NbW₆ intermetallic [Fmmm], +1% uniaxial deformation along [001], cell otherwise fixed | GFN1-xTB (tight binding) | energy relative to the unstrained cell 2.677 meV/atom | uniaxial stress, positive in tension 4.774 GPa
BCsSe₃ [P2₁/c], under uniaxial strain of -1% in the [010] direction | DFT-PBEsol | lattice constant a 7.551 Å | lattice constant b 12.55 Å | lattice constant c 6.177 Å | density 4.475 g/cm³ | mean distance to the nearest neighbour 2.359 Å | shortest distance from Cs to its first shell of neighbours 3.594 Å [expt.: BCsSe3 (P21/c): a = 7.57, b = 12.791, c = 6.171 Å (X-ray diffraction, on the paper's own axes)]
O₂V(R) | DFT-PBEsol | lattice constant a 4.540 Å | lattice constant c 2.806 Å | density 4.763 g/cm³ | mean distance to the nearest neighbour 1.907 Å [expt.: a = 4.53, c = 2.869 Å (VO2 (R), rutile, polycrystal), density = 4.65 g/cm³ (C4 (rutile type))]
ordered Hg₀.₅Zn₀.₅Se [P3m1] | DFT-r2SCAN | lowest optical phonon at the zone centre (negative if imaginary) 30.03 cm⁻¹
PrBi2O4I [P4/mmm], at 12 GPa | DFT-HSE06 | largest spin moment on one atom 1.905 μB
2H-SnS2 [P-3m1], -1% uniaxial strain along [1-100] | DFT (LDA) | theoretical smallest direct gap 1.559 eV [expt.: unstrained SnS2 (P-3m1): smallest direct gap = 2.88 eV (optical measurement)]
Pd2GeSi [P21/m] | DFT-PBEsol | lattice constant a 5.636 Å | lattice constant b 3.496 Å | lattice constant c 6.172 Å | density 8.564 g/cm³ | mean distance to the nearest neighbour 2.450 Å | β of the conventional cell 90.04 °
wurtzite GaP, +1% uniaxial deformation along [112̄0], cell otherwise fixed | DFT-PBEsol (remark: without LO-TO splitting) | highest zone-center phonon frequency 363 cm⁻¹ [expt.: unstrained GaP (F-43m): highest zone-centre phonon = 366 cm⁻¹ (300 K, infrared reflectivity)]
ordered Ge₀.₅Si₀.₅C [P3m1] | DFT-PBE | theoretical band gap 1.3 eV
yttrium scandium indium nitride (YScInN₃) [P3m1] | DFT-PBE | mean electron effective mass 0.47 electron masses
rhombohedral YOF [R-3m], started as C2/m | DFT-PBEsol | volume 13 Å³ per atom [expt.: volume = 13.10 Å³/atom (diffraction)]
ordered Sn₀.₁₂₅Ge₀.₁₂₅Si₀.₇₅ [P4̄2m] | GW (G0W0 from PBE) | theoretical band gap 0.6 eV